Calculated properties

TiNbN2 in P-6m2, using the TiMoN2 cell parameters; DFT (r2SCAN); average DOS within approximately ±0.2 eV of the Fermi level 0.569 states/eV per atom; average band velocity magnitude at EF 2.536 10⁵ m/s; intraband plasma frequency ωp (isotropic average) 3.475 eV; bare in-plane plasma frequency ωp,ab 3.811 eV; unscreened plasma frequency along c 2.679 eV; orientationally averaged ρλ figure of merit 12.31 10⁻¹⁶ Ω m²; vs experiment: Ti0.5Nb0.5N (alloy, Fm-3m): plasma energy = 8.57 eV (film, ellipsometry), plasma energy = 8.67 eV (film, ellipsometry)
Na2HgO2 in I4/mmm, ε_biax = -4.5% in the (001) plane; PBE+D3(BJ); average volume per atom 14.2 Å³ per atom; vs experiment: unstrained Na2HgO2 (I4/mmm): volume = 15.49 Å³/atom (diffraction)